Simulation summary

Experimentally, In1 Na1 Te2 (I4/mcm) has a volume of 31.53 Å³/atom (diffraction). r2SCAN+rVV10 predicts that In1 Na1 Te2 (I-42d) has an average volume per atom of 37.2 Å^3/atom.
r2SCAN gives O3 Rb1 Sb1 (P3) an average volume per atom of 16.8 Å^3/atom.